Simulation summary

* Ca(SH)2 (Pnnm, no. 58): diffusion Monte Carlo on cohesion (with LDA's fixed nodes, against r2SCAN) cohesive energy correction ΔE_coh from diffusion quantum Monte Carlo -0.01 eV per atom
* B1 SrS: diffusion Monte Carlo on cohesion (with LDA's fixed nodes) E_coh (DMC) 4.75 eV per atom; vs experiment: cohesive energy = 212 kcal/mol (0 K)
* Fe2CuSn2 (Pmma): DFT (r2SCAN) bulk elastic modulus 100 GPa
* ZrV3O9 (P2_1, no. 4): r2SCAN+U average volume per atom 13.4 Å³ per atom
* LuPtIn (P-62m, no. 189): DFT (r2SCAN) average volume per atom 20.8 Å³ per atom
* cubic TiC: DFT (r2SCAN) enthalpy of formation -0.98 eV per atom; vs experiment: formation enthalpy = -184 kJ/mol, or -0.9535 eV/atom
* Ca2BN2Cl (1 0 0) surface (Pnma, no. 62): DFT (r2SCAN) IP 4.79 eV
* cubic perovskite CsSrCl3 (1 1 0) surface: r2SCAN+rVV10 (remark: perhaps lowered by a distortion) surface energy per unit area 0.31 J/m^2